First-principles data

gamma-P3N5, Si on the P site (Si(P)) (4-fold site), 1 out of 12 / DFT (PBEsol) / energy of substitution 0.46 eV
ScGe2NbO8 (#119) / DFT (PBEsol) / static dielectric constant 18.5
Zr2CN (110) surface (#123), 9.2 Å slab / DFT (r2SCAN) / density of states at the Fermi level 0.182 states/eV per atom
Al4Sb3As (P-43m) / rSCAN / average electron effective mass 0.18 m₀
Sc2V (P-6m2) / DFT (PBE) / net spin moment 0.27 μB per atom
Zr2N (001) surface (#136), 8.2 Å slab / WC (remark: doubtful: it includes the strain energy of another functional's geometry) / E_surf 2.42 J/m^2
wurtzite AlSb (#186) / PBE0@PBE / computed E_gap 2.21 eV [measured: AlSb (cubic, F-43m): band gap = 1.62 eV (298 K)]
Sc2MgZnAl2O8 (Imm2) / DFT (LDA) / alloy formation enthalpy from the Imma parent compounds ScZnAlO4 and ScMgAlO4 -1.364 meV per atom
TiNbAl6 (#12), neutral missing Al atom (V(Al)) (next to 8 Al, 3 Nb and 1 Ti), relative to the pure elements, supercell of 24 atoms / DFT (PBE) / defect formation energy 2.71 eV
AlIn2GaP4 (P-42m) / rSCAN / average electron effective mass 0.21 m₀
BiSbSeTe2, sheet / HSEsol (remark: doubtful) / ionization energy 5.99 eV
FeOCl-type ZrNI / DFT (LDA) / directional harmonic mean hole mass ⟨1/mh*⟩⁻¹ 0.345 m₀
Cu3In2AlO6 (#12) / MACE-MPA-0+D3(BJ) (machine-learned potential) (remark: without LO-TO splitting) / highest-frequency Γ mode without LO–TO splitting 657 cm⁻¹
Ti2WVO8 (#8) / PET-OMat-S (machine-learned potential) / G_VRH 42.87 GPa / VRH Young's modulus 118.0 GPa / highest Γ-point phonon frequency of the simulation cell 887.0 cm⁻¹
RuNiAl2 (110) surface (#123), 8.4 Å slab / DFT (PBEsol) / average DOS within approximately ±0.2 eV of the Fermi level 0.543 states/eV per atom
HfW3Al2C2 (#156), Fe on the Al site (Fe(Al)) (next to 6 Al and 6 W), 1 out of 8 / DFT (LDA) / average DOS within approximately ±0.4 eV of the Fermi level 0.455 states/eV per atom / spin polarisation of the electronic states near the Fermi level -6.29 % / net spin magnetization integrated over the cell 2.477 μB / max. atomic spin moment ms 2.280 μB
CoAl3 (Pm-3m), Si substituting for Al, 1 in 24 / revPBE (remark: doubtful: it includes the strain energy of another functional's geometry) / energy of substitution 0.56 eV
Mg2Zn (P-62m), (10-10) surface, 13.9 Å film / DFT (PBE) / average DOS within approximately ±0.2 eV of the Fermi level 0.391 states/eV per atom
FeNi2 (I4/mmm), (110) surface, 3.6 Å film / AM05 / net spin moment 1.46 μB per atom
hcp Mg (#194) / DFT (r2SCAN) (remark: doubtful) / average DOS within approximately ±0.4 eV of the Fermi level 0.340 states/eV per atom
ScHf4N5 (#87) / DFT (PBE) / computed E_gap 0.00 eV
Ti2CSn MAX phase (11-20) surface, 6.3 Å slab / CHGNet 0.3.0 (machine-learned potential) / E_surf 1.44 J/m^2
PdNi2 (#164), neutral missing Ni atom (V(Ni)), 27-atom supercell, Ni-rich conditions / SevenNet-0 (machine-learned potential) / defect formation energy 1.18 eV
ZrSiS (P4/nmm) / DFT (PBE) / cell volume per atom 17.1 Å3/atom [measured: volume = 16.86 Å³/atom (diffraction)]